Computed values

Crystal, Space group, Case, Functional, Remark, Theoretical VBM–CBM gap [eV], measured
tungsten dinitride, "P6_3/mmc, no. 194", -, AM05, -, 1.22, -
GeBi2Ga2Te7, P-3m1, on the lattice of GeBi2Sb2Te7, rVV10, -, 0.00, -
Ge2Ga2O5, "P-3m1, no. 164", external pressure of 1.5 GPa, GW (G0W0 from PBE), -, 1.00, -
AlGaSc2O6, "R3, no. 146", -, HSE06, -, 6.33, -
TaVO5, P2/m, -, LDA, -, 1.03, -
TiZr2HfO8, "I-4, no. 82", +2% uniaxial deformation along [110], PBEsol, -, 3.37, -
SnPbCu2S5, "P3m1, no. 156", external pressure of 1 GPa, LDA, -, 0.00, -
CoZnTe2, P-3m1, "+1.5% uniaxial strain along [11-20], other dimensions held", rSCAN, -, 0.00, -
Bi2PbHfO6, Pmm2, -, PBE0, -, 2.51, -
yttrium monoaluminate, "R-3c, no. 167", +1% (0001) biaxial strain, PBE, -, 5.01, -
Ga2SnCdLi2, "R3m, no. 160", -, PBEsol, -, 0.00, -
Sn2Au3Ni3, "Amm2, no. 38", -, PW91, -, 0.00, -
MgZnO2, Pmc21, -0.8% uniaxial strain along [100], PBEsol, -, 2.00, "MgZnO2 (alloy, P63mc): band gap = 4.5 eV (film)"
CrF2, P21/c, -, HSEsol, -, 3.65, -
α-rhombohedral elemental boron, -, -, HSE06, -, 1.99, "B (β-rhombohedral, R-3m): band gap = 1.45 eV (indirect interband, 10B enriched, extrapolated to 0 K)"
ZrTe2, P63/mmc, -, HSE03, -, 0.00, -
Li, Im-3m, -, r²SCAN+D3(BJ), -, 0.00, "band gap = 0 eV (bcc, a metal, no gap)"
TlCsAs2F12, "P-1, no. 2", -1.2% (001) biaxial strain, HSE06@PBE, -, 6.14, -
MnAgF3, "Pm-3m, no. 221", -, r2SCAN, not the ground state, 0.00, -
TiSnS4, P3m1, at 2 GPa, PBE+D3(BJ), -, 0.18, -
FeLiS2O8, "C2/m, no. 12", -, PBE, -, 0.55, -
lanthanum disilicide, "P4_132, no. 213", fixed SrSi2 cell, r2SCAN, -, 0.00, "unstrained LaSi2 (I41/amd): band gap = 0 eV (a metal, no gap)"
GeSi7C8, "P3m1, no. 156", +1% uniaxial deformation along [0001], PBE0@PBE, -, 3.49, -
TaWCo4, F-43m, -, PBEsol, -, 0.00, -